According to GGA-PBEsol, Ir substituting for Si in TaSi2 [P3212] (1 in 18) has a substitutional energy of 1.3 eV. According to RPA@r2SCAN, Ti₂Au₂AlGa₃ [Fmmm, No. 69] has a ΔH_mix relative to TiAuAl₂ (P4/mmm) and TiAuGa₂ (P4/mmm) of 12.24 meV/atom. At the MACE-MPA-0 (machine-learned potential) level, Ti₃Mo₂Co [P4/mmm, No. 123] shows a heat of formation of -0.2 eV atom⁻¹. According to GGA-PBEsol, a (010) slab of Nb₃Mo₂Ru (thickness ≈ 14 Å, indexed as {110} in the underlying cubic cell, Co substituted for the outermost Ru) has a nearest-neighbor distance averaged over all atoms of 2.647 Å, a distance between the outermost atomic planes of 11.09 Å and a substituent–host NN distance in the slab of 2.498 Å. According to r2SCAN+SOC, gold-site platinum in Sr₄AuZn₃ [Pmm2, No. 25] (site fraction 1/4) has a density of states N(E) averaged over approximately EF ± 0.4 eV of 0.717 states/eV per atom. At the rev-vdW-DF2 level, the (001) surface of Ta5Ru6Cu [Immm] (19.7 Å film) shows a calculated bandgap of 0.0 eV. According to r²SCAN, the (100) surface of Ti₃Al [I4/mmm, No. 139] (film 3.9 angstroms in thickness) has a surface energy σ of 1.8 J/m². At the GGA-PBEsol level, the neutral chlorine self-interstitial in Sb₃O₄Cl [P2/c, No. 13] (32-atom cell, chemical potentials of the pure elements) shows an energy of formation of 1.3 eV. According to GGA-PBEsol, Zr₃TaC₂ [P3̄m1, No. 164] has a volume of 16 A^3/atom. At the GGA-PBEsol level, Sc₆Mn₃AlGa₂C₃ [C2/m, No. 12] shows a calculated bandgap of 0.0 eV. At the GGA-PBEsol level, the (101) surface of Mg₂Y₃ [P4/mmm, No. 123] (film 10.9 angstroms in thickness) shows a surface energy σ of 1.1 J/m². According to GGA-PBEsol, the (111) surface of vacancy-ordered double perovskite Cs2TeBr6 [Fm-3m] (18.8 Å film) has an IP of 5.9 eV. At the r2SCAN+D3(BJ) level, HfNbSn₂S₈ [Pm, No. 6] shows a volume of 22 A^3/atom. At the r²SCAN level, the (001) surface of Ta₃Nb₈ [C2/m, No. 12] (film 18.6 angstroms in thickness) shows a nearest-neighbor distance averaged over all atoms of 2.761 Å, a z_max − z_min of the slab's atomic positions of 17.61 Å and a shortest interatomic distance of 2.627 Å. At the GGA-PBEsol level, silicon-site bismuth (site 3 of 5) in 15R-SiC (site fraction 1/20) shows a calculated widest band gap in the vicinity of the Fermi level of 1.546 eV and a calculated E_gap (HOMO-LUMO) of 0.000 eV. As measured, undoped SiC (15-layer polytype, R3m) has a band gap of 2.99 eV (optical). At the r2SCAN+SOC level, lead-site gallium (site 2 of 4) in Pb₄Cd₂Se₃Te₃ [Cm, No. 8] (site fraction 1/12) (remark: doubtful: it includes the strain energy of another functional's geometry) shows a substitutional energy of 0.7 eV.